DFT results

MgCdHF3 [Cmcm], at 3 GPa; PBE0@PBE; theoretical Eg^dir 7.260 eV
Tl2ClI [R-3m], on the lattice of K2ClI; HSE06@PBE; theoretical Eg^dir 2.198 eV
TiSiO4 [P2], +2.25% uniaxial strain along [010], other dimensions held; GGA-PBEsol; theoretical Eg^dir 3.986 eV
In2AlPAs2 [I-4m2]; LDA; theoretical Eg^dir 0.608 eV
Cs2TeSe2 [Cmc21], +0.8% uniaxial strain along [010]; GGA-PBE; theoretical Eg^dir 0.867 eV
thortveitite-type magnesium diarsenate; PBE0; theoretical Eg^dir 5.887 eV
β-quartz silicon dioxide, +1.5% shear strain between [1-100] and [11-20]; HSE06@PBE; theoretical Eg^dir 7.680 eV [observed: unstrained SiO2 (P42/mnm): optical gap 8.75 eV (single crystal, 290 K, optical absorption threshold)]
B-niobia, +2% uniaxial strain along [010]; HSE06@PBE; theoretical Eg^dir 4.628 eV [observed: unstrained Nb2O5 (orthorhombic, Pbam): band gap 3.5 eV]
InAlO3 [P63/mmc], -2% biaxial strain in the (0001) plane; GGA-PBEsol; theoretical Eg^dir 2.800 eV
CuMn2AsSe4 [Cm], +1% biaxial strain in the (001) plane; GGA-PBEsol; theoretical Eg^dir 0.273 eV
Pb2HfSnO6 [P4/m]; GGA-PBEsol; theoretical Eg^dir 2.261 eV
LuGaYN3 [Imm2], at 12 GPa; HSE06@PBE; theoretical Eg^dir 2.937 eV
gallia [R-3], on the lattice of Al2O3; HSE06@PBE; theoretical Eg^dir 5.939 eV [observed: unstrained Ga2O3 (β, C2/m): smallest direct gap 4.9 eV (ARPES)]
Sc2AlInN4 [Cm]; B3LYP; theoretical Eg^dir 3.098 eV
zinc-blende SnC [F-43m]; PBE0 (remark: doubtful: the pseudopotential, basis or grid may have caused an error); theoretical Eg^dir 3.175 eV
Mg2PBr [P-6m2], +3% shear strain between [1-100] and [11-20]; GGA-PBEsol; theoretical Eg^dir 0.746 eV
hafnium orthosilicate [P-4m2]; LDA; theoretical Eg^dir 2.332 eV
Ge2SbAsTe5 [P3m1], -0.5% biaxial strain in the (0001) plane; GGA-PBE; theoretical Eg^dir 0.257 eV
Si2As3PO14 [P1], +2% biaxial strain in the (001) plane; GLLB-SC; theoretical Eg^dir 4.772 eV
3C-carborundum, at 7.5 GPa; GW (G0W0@PBE); theoretical Eg^dir 5.650 eV [observed: SiC (cubic, F-43m) at ambient pressure: smallest direct gap 6.0 eV (300 K)]
hexagonal diamond (carbon), -1% biaxial strain in the (0001) plane; HSE06@PBE; theoretical Eg^dir 6.455 eV [observed: unstrained C (diamond): smallest direct gap 7.3 eV (E0' transition)]
Mg2Cd2CaZnSe6 [Cm]; r²SCAN; theoretical Eg^dir 2.043 eV
La2Y2N3F3 [Pm], +1.6% uniaxial strain along [001]; GGA-PBE; theoretical Eg^dir 2.399 eV
YScAl4N6 [Cm], on the lattice of YScGa4N6; mBJ; theoretical Eg^dir 3.776 eV